DFT results

Compound  Space group  System  experimental value  Functional  Remark  Result
ZnTe  P63mc  (10-10) surface, 12.4 Å film  -  PBEsol  -  average nearest-neighbor distance 2.552 angstrom; slab thickness d between the centres of the outermost atoms 11.66 angstrom; min. internuclear distance 2.394 angstrom
Sn4SSe5Te2  P3m1  Bi substituting for Te (site 1 of 2), 25% Bi  -  PBE+D3(BJ)  doubtful  c 24.54 angstrom
AlHfN₂F  P6̄m2  -  -  PET-MAD-S 1.6 (machine-learned potential)  -  E_f -1.82 eV atom⁻¹
HfZrCu  I4mm  (100) surface, 9.5 Å film  -  r2SCAN+SOC  doubtful: it includes the strain energy of another functional's geometry  specific surface energy 2.13 J/m2
In₂SeS  P3m1  two-dimensional crystal, number of layers: 1  -  PBE+D3(BJ)  -  electron band mass 0.22 m0
CrCl3  C2/m  -  -  vdW-DF  -  electron band mass 2.24 m0
Ti₃CN₂(101̄0) slab  P3̄m1  film thickness 5.2 Å  -  PBE  -  WF 3.80 eV
NaLiAl2O4  C2/m  neutral Na-on-Li antisite, 32-atom cell, from the pure elements  -  PBE  doubtful: it includes the strain energy of another functional's geometry  defect formation enthalpy ΔH_f 0.97 eV
GeBiInTe₄  R3m  two-dimensional crystal, 2L  -  optB88-vdW  doubtful  WF 5.41 eV
Bi2Sb2Se3Te3  -  neutral Te-on-Se antisite (next to 3 Bi and 3 Sb) in a sheet, 20-atom cell  -  HSE06@PBE  -  theoretical largest spacing between adjacent energy levels near the Fermi level 1.246 eV; theoretical gap between the highest occupied and lowest unoccupied levels 1.246 eV
MoP  P-6m2  (11-20) surface, 6.5 Å film  -  PBE  -  specific surface energy 2.32 J/m2
α-cristobalite-like carbon dioxide(001) slab  P4₁2₁2  film thickness 9.9 Å  -  HSE06  -  ionisation energy 10.57 eV
InSc₂Al₂N₅  C2/m  -  -  PET-OMAD-S (machine-learned potential)  -  average volume per atom 10.3 Å³ per atom
BiSbSe₃(100) slab  Pnma  film thickness 5.8 Å  -  r²SCAN  -  E_vac − E_CBM 4.43 eV
SnSiO₄  Cmmm  +1% biaxial strain in the (001) plane, {001} in the parent tetragonal cell  -  PBE  -  theoretical largest spacing between adjacent energy levels near the Fermi level 2.026 eV; theoretical gap between the highest occupied and lowest unoccupied levels 2.026 eV
MgSiO₃ (magnesium metasilicate)  C2/m  -  MgSiO3 (α1): formation enthalpy = -1548.9 kJ/mol (298 K)  PBE+D4  doubtful: it includes the strain energy of another functional's geometry  E_f -2.89 eV atom⁻¹
Nb2Cd3P4  P-43m  -  -  r²SCAN  -  length of lattice vector a 5.839 angstrom; crystal density 5.397 g cm⁻³; average nearest-neighbor distance 2.510 angstrom; average distance d_avg from P to the 5 nearest atoms 2.540 angstrom
3C-SiC  F-43m  -  band gap = 2.4 eV (cubic 3C zincblende)  optB88-vdW  -  theoretical bandgap energy 1.55 eV
Sc₂InCu₃O₆  C2/m  -  -  PBEsol  -  crystal density 5.230 g cm⁻³; average nearest-neighbor distance 1.899 angstrom; length of lattice vector a 5.618 angstrom; unit-cell parameter b 9.736 angstrom; c 6.000 angstrom; angle between the a and c axes of the conventional cell 108.1 °
W₃GeSi₅  Fmm2  -  -  PET-OMat-S (machine-learned potential)  -  average volume per atom 14.0 Å³ per atom
CuCrS₂ (copper chromium disulfide)  R3m  Cl-for-S substitution (ClS) (6-fold site), 1/14 substitution  -  LDA  doubtful: the moment doesn't fit the electron count, so bands are partly filled on this k-mesh  cell spin magnetic moment 21.58 μ_B; maximum spin magnetic moment on a single atom 3.284 μ_B
CoNiSi₂(110) slab  Pmm2  film thickness 6.5 Å  -  PBEsol  -  electronic density of states near the Fermi level (within about 0.2 eV) 0.607 states/eV per atom; spin polarisation near the Fermi level -0.79 %; maximum spin magnetic moment on a single atom 0.060 μ_B
GeSSe  -  two-dimensional crystal  -  PBE+D3(BJ)  doubtful  E_vac − E_CBM 5.64 eV
Al₅PAs₄(100) slab  Imm2  film thickness 4.0 Å  -  LDA  -  ionisation energy 5.89 eV